| Compound | Symmetry | Case | Theory | Remark | Result | observed |
|---|---|---|---|---|---|---|
| B3AlN2P2 | P3m1 | - | r²SCAN | - | volume per atom 10.2 Å3/atom | - |
| FeMnTe₂ | P3̄m1 | +0.5% biaxial strain in the (0001) plane | GGA-PBEsol | - | volume per atom 18.8 Å3/atom | - |
| WTa₂S₆ | Cm | +1% biaxial strain in the (001) plane | LDA | - | electronic DOS in a window of about ±0.2 eV centered on the Fermi energy 0.543 states/eV per atom | - |
| ordered Mg₀.₅Zn₀.₅O | P4/mmm | +0.75% biaxial strain in the (001) plane | GGA-PBEsol | - | lowest zone-centre optic mode frequency (negative when imaginary) 180.5 1/cm; average ε∞ 4.299; directionally averaged long-wavelength refractive index 2.073; ne − no -0.004 | - |
| Sn₂LaKS₆ | P4/mmm | - | GGA-PBEsol | - | formation energy -0.89 eV/atom | - |
| SnFe₅N₆ | C2/m | - | GGA-PBEsol | - | volume per atom 9.0 Å3/atom | - |
| ThNi2 | P6/mmm | - | r²SCAN | without LO-TO splitting | maximum zone-center phonon frequency (no LO-TO splitting) 234 1/cm | - |
| Ba2NbSnO6 | P4/mmm | +1.6% biaxial strain in the (110) plane | GGA-PBE | - | E_strain 4.421 meV per atom; average of the two in-plane principal stresses (tension taken as positive) 3.236 GPa | - |
| PtAuSn8 | C222 | - | GGA-PBE | - | electronic DOS in a window of about ±0.2 eV centered on the Fermi energy 0.417 states/eV per atom; Voigt–Reuss–Hill shear modulus 21.26 GPa; Hill-averaged Young's modulus 56.41 GPa | - |
| MgGe₂ZrO₅ | P3m1 | +1.5% biaxial strain in the (0001) plane | rVV10 | without LO-TO splitting | maximum zone-center phonon frequency (no LO-TO splitting) 627 1/cm | - |
| Na₃PS₂Se₂ | P2₁ | - | HSEsol | doubtful: it includes the strain energy of another functional's geometry | ΔE relative to the Fmm2 configuration 6.117 meV per atom | - |
| AlGaTe₃ | Imma | - | optB88-vdW | - | electronic DOS in a window of about ±0.2 eV centered on the Fermi energy 0.293 states/eV per atom | - |
| In₂Sc₅N₇ | C2/m | -2.25% biaxial strain in the (001) plane, other dimensions held | PET-OMat-S (machine-learned potential) | - | E_strain 18.33 meV per atom; average of the two in-plane principal stresses (tension taken as positive) -11.47 GPa | - |
| ordered Hf₀.₁₂₅Ti₀.₈₇₅Si | Fmmm | +3% biaxial strain in the (100) plane | r²SCAN | - | longest Ti–neighbour distance in the first coordination sphere 2.985 angstrom; out-of-plane strain normal to (100) -2.705 % | - |
| body-centered cubic Mo | - | - | GGA-PBE | - | K0 258 GPa | bulk modulus 262.6 GPa (298 K, ultrasonic pulse superposition) |
| ordered Sn₀.₆₂₅Si₀.₃₇₅ | P1 | -2.4% biaxial strain in the (001) plane, other dimensions held | GGA-PBEsol | - | ⟨dNN⟩ 2.527 angstrom; shortest bond length from Sn to its first coordination sphere 2.571 angstrom; longest Sn–neighbour distance in the first coordination sphere 3.068 angstrom | - |